First-principles data

Compound  Symmetry  Case  Theory  Remark  Result  expt.
platinum sulfide (PtS)  P4₂/m  tin incorporated on the sulfur sublattice (Sn_S), 1-in-16 replacement  DFT-HSE06  -  calculated maximum bandgap in the neighbourhood of the Fermi energy 0.947 eV; calculated energy separation between the highest filled and lowest empty states 0.947 eV  undoped PtS (tetragonal, B17, P42/mmc): optical gap = 0.8 eV (polycrystal)
indium gallium aluminum phosphide (In₂Ga₃AlP₆)  Pm  -  DFT-HSE06  -  calculated maximum bandgap in the neighbourhood of the Fermi energy 2.075 eV; calculated energy separation between the highest filled and lowest empty states 2.075 eV  -
cadmium mercury sulfide (CdHg₂S₃)  I4̄m2  -  r²SCAN+D3(BJ)  -  calculated maximum bandgap in the neighbourhood of the Fermi energy 0.333 eV; calculated energy separation between the highest filled and lowest empty states 0.333 eV  -
SiGe  P3m1  -  DFT-PBEsol  -  calculated maximum bandgap in the neighbourhood of the Fermi energy 0.253 eV; calculated energy separation between the highest filled and lowest empty states 0.253 eV  Si0.5Ge0.5 (alloy, amorphous): optical gap = 1.43 eV (film, hydrogenated a-Si,Ge:H, about 50 at.% Ge, magnetron sputtered, Tauc plot)
quartz-type GeO₂  -  selenium incorporated on the oxygen sublattice (Se_O), 2.08% Se doping  DFT-HSE06  -  calculated maximum bandgap in the neighbourhood of the Fermi energy 3.504 eV; calculated energy separation between the highest filled and lowest empty states 3.504 eV  undoped GeO2 (hexagonal, quartz type, P3121): band gap = 6.6 eV
indium aluminum nitride (InAlN₂)  P3m1  neutral aluminum on the indium site (Al_In), 36-atom host supercell  MS0  -  calculated maximum bandgap in the neighbourhood of the Fermi energy 1.368 eV; calculated energy separation between the highest filled and lowest empty states 1.368 eV  Al0.5In0.5N (alloy, wurtzite, P63mc): optical gap = 2.56 eV (film, sputtered on sapphire, degenerate n-type 10^20-10^21 cm-3, Burstein-Moss shifted)
LiScPb2O6  R3  -  DFT-HSE06  doubtful  calculated maximum bandgap in the neighbourhood of the Fermi energy 2.260 eV  -
Al3 As1 P1 Sb1  C222₁  -  DSH  -  calculated maximum bandgap in the neighbourhood of the Fermi energy 1.891 eV; calculated energy separation between the highest filled and lowest empty states 1.891 eV  -
ThCr2Si2-type BaCu₂S₂  -  lanthanum incorporated on the barium sublattice (La_Ba), 1-in-5 replacement  DFT-r2SCAN  doubtful: the moment doesn't fit the electron count, so bands are partly filled on this k-mesh  calculated maximum bandgap in the neighbourhood of the Fermi energy 0.297 eV; calculated energy separation between the highest filled and lowest empty states 0.000 eV  undoped BaCu2S2 (α, Pnma): band gap = 2.3 eV
AgC4N3  Ima2  Cu substituting for Ag, 1 in 4  HSE06+D3(BJ)  -  calculated maximum bandgap in the neighbourhood of the Fermi energy 4.392 eV; calculated energy separation between the highest filled and lowest empty states 4.392 eV  -
wolframite-type ScTaO₄  P2/c  -  r²SCAN+rVV10  -  calculated maximum bandgap in the neighbourhood of the Fermi energy 4.690 eV; calculated energy separation between the highest filled and lowest empty states 4.690 eV  -
beryllium selenide (BeSe)  -  free-standing 2D crystal  DFT (LDA)  -  calculated maximum bandgap in the neighbourhood of the Fermi energy 3.005 eV; calculated energy separation between the highest filled and lowest empty states 3.005 eV  -
Zn3SSe2  Cm  neutral S-on-Se antisite (site 3 of 4), 36-atom cell  DFT-HSE06  -  calculated maximum bandgap in the neighbourhood of the Fermi energy 2.523 eV; calculated energy separation between the highest filled and lowest empty states 2.523 eV  -
Pt2SSe  P-4m2  Cl substituting for S, 1 in 8  DFT-HSE06  -  calculated maximum bandgap in the neighbourhood of the Fermi energy 1.146 eV; calculated energy separation between the highest filled and lowest empty states 0.000 eV  -
Pb4 Se5 Sn2 Te1  P3m1  -  DFT-HSE06  -  calculated maximum bandgap in the neighbourhood of the Fermi energy 0.549 eV; calculated energy separation between the highest filled and lowest empty states 0.549 eV  -
Zn3Al2Sn3N8  P-4  Ga substituting for Al (site 2 of 2), 1 in 4  r²SCANh  -  calculated maximum bandgap in the neighbourhood of the Fermi energy 1.548 eV; calculated energy separation between the highest filled and lowest empty states 1.548 eV  -
hafnium tin sulfide (HfSnS₄)  C2/m  arsenic incorporated on the sulfur sublattice (As_S) (next to 2 Hf and 1 Sn), 1-in-24 replacement  DD-PBE0  -  calculated maximum bandgap in the neighbourhood of the Fermi energy 0.530 eV; calculated energy separation between the highest filled and lowest empty states 0.530 eV; total spin magnetic moment of the cell 1.002 Bohr magnetons; highest spin magnetic moment among all atomic sites 0.324 Bohr magnetons  -
ZrS2  P63mc  Se substituting for S (site 1 of 2), 1 in 16  PBE0  -  calculated maximum bandgap in the neighbourhood of the Fermi energy 2.350 eV; calculated energy separation between the highest filled and lowest empty states 2.350 eV  undoped ZrS2 (P-3m1): band gap = 1.82 eV
zinc-blende CdSe  F4̄3m  gold incorporated on the cadmium sublattice (Au_Cd), 1-in-16 replacement  DFT-r2SCAN  -  calculated maximum bandgap in the neighbourhood of the Fermi energy 0.707 eV; calculated energy separation between the highest filled and lowest empty states 0.000 eV  undoped CdSe (zincblende, F-43m): band gap = 1.7 eV (300 K)
S6 Se1 Zn7  R3m  neutral missing sulfur atom (V_S) (site 3 of 6), 42-atom host supercell  DD-RSH-CAM  -  calculated maximum bandgap in the neighbourhood of the Fermi energy 2.939 eV; calculated energy separation between the highest filled and lowest empty states 2.939 eV  -
Al1 Ga2 N2 P1  Imm2  -  DFT-HSE06  -  calculated maximum bandgap in the neighbourhood of the Fermi energy 1.030 eV; calculated energy separation between the highest filled and lowest empty states 1.030 eV  -
InGaP2  P-4m2  Si substituting for Ga (site 3 of 3), 1 in 8  DFT-HSE06  -  calculated maximum bandgap in the neighbourhood of the Fermi energy 1.330 eV; calculated energy separation between the highest filled and lowest empty states 0.000 eV  undoped Ga0.5In0.5P (alloy, F-43m): band gap = 1.85 eV (direct)
cesium vanadium bromide (Cs₂VBr₆)  Fm3̄m  -  DFT-HSE06  doubtful  calculated maximum bandgap in the neighbourhood of the Fermi energy 1.604 eV; calculated energy separation between the highest filled and lowest empty states 1.604 eV  -
O4 Si1 Zr1  I4₁/amd  -  DD-RSH-CAM  -  calculated maximum bandgap in the neighbourhood of the Fermi energy 8.180 eV; calculated energy separation between the highest filled and lowest empty states 8.180 eV  band gap = 7.1 eV (estimate from synchrotron-excited luminescence spectra)
CsNa2Bi  R-3m  -  DFT-HSE06  -  calculated maximum bandgap in the neighbourhood of the Fermi energy 0.347 eV; calculated energy separation between the highest filled and lowest empty states 0.347 eV  -
LaSeCl  Pnma  -  DFT-HSE06  -  calculated maximum bandgap in the neighbourhood of the Fermi energy 2.127 eV; calculated energy separation between the highest filled and lowest empty states 2.127 eV  -
strontium lanthanum zirconium oxide (SrLa₂ZrO₆)  R3  -  TPSSh  -  calculated maximum bandgap in the neighbourhood of the Fermi energy 5.263 eV; calculated energy separation between the highest filled and lowest empty states 5.263 eV  -
CdSnO3  Pnma  -  DFT-HSE06  -  calculated maximum bandgap in the neighbourhood of the Fermi energy 2.613 eV; calculated energy separation between the highest filled and lowest empty states 2.613 eV  optical gap = 3.0 eV (at an unstated temperature)
cadmium zinc sulfide (Cd₄Zn₃S₇)  Imm2  selenium incorporated on the sulfur sublattice (Se_S) (site 1 of 7), 14.3% Se doping  DFT-PBEsol  -  calculated maximum bandgap in the neighbourhood of the Fermi energy 1.055 eV; calculated energy separation between the highest filled and lowest empty states 1.055 eV  -
lithium tin selenide (Li₂Sn₂Se₃)  P1̄  -  DD-PBE0  -  calculated maximum bandgap in the neighbourhood of the Fermi energy 0.592 eV; calculated energy separation between the highest filled and lowest empty states 0.592 eV  -
cobalt aluminum chloride (CoAlCl₆)  -  rhodium incorporated on the cobalt sublattice (Rh_Co) in a sheet, 1-in-4 replacement  DFT (LDA)  -  calculated maximum bandgap in the neighbourhood of the Fermi energy 1.130 eV; calculated energy separation between the highest filled and lowest empty states 1.130 eV  -
Cd1 Cu2 Ge1 S2 Te2  C2  bismuth incorporated on the cadmium sublattice (Bi_Cd), 1-in-4 replacement  DFT-HSE06  -  calculated maximum bandgap in the neighbourhood of the Fermi energy 0.642 eV; calculated energy separation between the highest filled and lowest empty states 0.000 eV  -